formula	symmetry	system	experiment	method	remark	result
CaFS2Sb	P4/nmm, tetragonal	-	-	r2SCAN+D3(BJ)	-	formation energy from the elements -1.98 eV/atom
Co12PdRu3	P-6m2, hexagonal	-	-	MACE-MPA-0 (machine-learned potential)	without LO-TO splitting	highest Γ-point phonon frequency 270 cm-1
ordered SrSnSe0.5S1.5	I4/mmm, tetragonal	-	-	mTASK	-	directionally averaged hole effective mass (harmonic mean) 0.064 m_0
IrSbZr	P-62m, hexagonal	-	-	r2SCAN+SOC	-	V/N 19.6 A^3/atom
ZrScNi7	Cm	-	-	SevenNet-l3i5 (machine-learned potential)	-	V/N 12.8 A^3/atom
Sr2OsBiO6	R-3	-	-	MACE-MPA-0 (machine-learned potential)	without LO-TO splitting	highest Γ-point phonon frequency 648 cm-1
MnNi4Pd	F-43m, cubic	magnetic configuration: parallel	-	LDA	doubtful	spin polarization around the Fermi energy -9.35 %
Fe2PtNi3	P4/mmm	-2.4% biaxial strain in the (001) plane	-	PBEsol	-	a 2.503 angstrom; length of lattice vector c 10.86 angstrom; density ρ 11.78 g/cm3; mean nearest-neighbor separation 2.483 angstrom; shortest Pt–neighbor distance in the first coordination shell 2.503 angstrom; longest Pt–neighbour distance in the first coordination sphere 2.639 angstrom
CaPbAl2O5	Cm	-	-	PBEsol	-	optical reflectance for 589 nm light 17.79 %; real part of the complex refractive index at 589 nm 2.459; 589 nm extinction coefficient 0.002; real part of the complex refractive index at 193 nm 2.025; 193 nm extinction coefficient 1.139
Cs3SeTaTe3	R3m, rhombohedral	-	-	r2SCAN	-	formation energy from the elements -1.11 eV/atom
guanajuatite (Bi2Se3)	-	biaxially strained by +0.75% in the (001) plane	unstrained Bi2Se3 (R-3m): hole mass 0.12 m_e	r2SCAN	-	directionally averaged hole effective mass (harmonic mean) 0.546 m_0; E_strained − E_unstrained 0.454 meV per atom; average in-plane stress (tensile positive) 0.354 GPa
Ag2AuPd4	Immm, orthorhombic	-	-	SevenNet-0 (machine-learned potential)	-	formation energy from the elements -0.05 eV/atom
V4W3	I4/mmm, tetragonal	-	-	N12	-	calculated bandgap 0.00 eV
Ag2Cu2Rh3	Amm2, orthorhombic	-	-	PET-OMat-S (machine-learned potential)	-	aggregate shear-wave velocity V_S 2.368 km/s; θ_D from elastic constants 323.4 K
CaCs2O4Sn	P1, triclinic	-	-	vdW-DF	doubtful: it includes the strain energy of another functional's geometry	formation energy from the elements -1.99 eV/atom
Ba2InP2	Cmc2_1, orthorhombic	biaxially strained by +1.5% in the (001) plane	-	r2SCAN	-	V/N 32.9 A^3/atom
CdGeLi2Se2Te2	Fmm2, orthorhombic	-	-	LDA	doubtful	directionally averaged hole effective mass (harmonic mean) 0.710 m_0
HgMg5S4Te2	P3m1, trigonal	-	-	CAM-B3LYP	-	calculated lowest direct band-gap energy E_dir 3.980 eV
As4Ga2MgSi	Fmm2, orthorhombic	-	-	PET-OMAD-S (machine-learned potential)	-	V/N 23.1 A^3/atom
PtYb	Pm-3m, cubic	biaxially strained by -1.2% in the (111) plane	-	r2SCAN+rVV10	-	electronic density of states near the Fermi level (within about 0.2 eV) 0.199 states/eV per atom; avg. Fermi velocity v_F 3.016 10⁵ m/s; E_strained − E_unstrained 3.203 meV per atom; average in-plane stress (tensile positive) -2.225 GPa
ordered Cs1.5Rb0.5Se	Ibam, orthorhombic	-	-	PBEsol	-	m_e* 0.32 m_0
AsSeCl	P21/m	-	-	HSEsol	-	calculated bandgap 1.61 eV
ordered Pb3Mo0.5W1.5O9	R3, rhombohedral	-	-	PBEsol	-	formation energy from the elements -1.78 eV/atom
CsCl-type YZn	-	-	volume 22.56 Å³/atom (diffraction)	PET-MAD-S 1.6 (machine-learned potential)	-	V/N 22.7 A^3/atom